Simulation summary

Crystal & Symmetry & Case & experiment & Functional & Remark & Result \\
\hline
CdInAs₂ & P2/m, No. 10 & - & - & HSE06 hybrid DFT & - & computed energy gap 0.00 eV \\
GaPOS3 & P1 & -1.2% uniaxial strain along [001] & - & DFT (PBEsol) & - & wavenumber of the lowest-lying optical phonon at the Brillouin zone centre (negative if imaginary) 89.47 cm⁻¹; average high-frequency dielectric constant 5.033; polarization-averaged long-wavelength refractive index 2.243 \\
RhBaO₆I & P312, No. 149 & - & - & MACE-MPA-0+D3(BJ) (machine-learned potential) & - & wavenumber of the lowest-lying optical phonon at the Brillouin zone centre (negative if imaginary) 90.55 cm⁻¹ \\
Pd2AgAu & P2/m & - & - & DFT-LDA & without LO-TO splitting & highest Γ-point phonon frequency 222 cm⁻¹ \\
PdTiGe & P6₃/mmc, No. 194 & - & PdTiGe (P-62m): volume = 15.52 Å³/atom (293 K, diffraction) & r2SCAN meta-GGA & - & atomic volume 15.3 Å3/atom \\
AgAuCuLa & R3m, No. 160 & - & - & SevenNet-l3i5 (machine-learned potential) & - & elastic stiffness c44 20.32 GPa; VRH Poisson's ratio 0.395; speed of sound (longitudinal, polycrystalline) 3.181 km/s; aggregate shear-wave velocity VS 1.328 km/s; Debye temperature (elastic) 159.9 K \\
AlYLuMg & F4̄3m, No. 216 & lattice parameters set to MgLaYAl values & - & N12-SX & - & computed energy gap 0.00 eV \\
InAl₃Si₂S₂ & C2, No. 5 & - & - & DFT-LDA & - & effective mass of electrons 0.42 m₀ \\
CsNbCl6 & R-3m & - & - & r²SCAN+D3(BJ) & - & effective mass of electrons 1.10 m₀ \\
Cr2Sn & I4/mmm & - & - & r2SCAN meta-GGA & without LO-TO splitting & highest Γ-point phonon frequency 344 cm⁻¹ \\
Ga₂AlW₆C₃ & Cm, No. 8 & - & - & r2SCAN meta-GGA & doubtful: the k-mesh, or the interpolation on it, may be too coarse & Γ-point frequency of the computational cell's topmost phonon branch 708.6 cm⁻¹ \\
Sn₄Co & Ccce, No. 68 & - & - & MACE-MPA-0 (machine-learned potential) & - & heat of formation -0.05 eV atom⁻¹ \\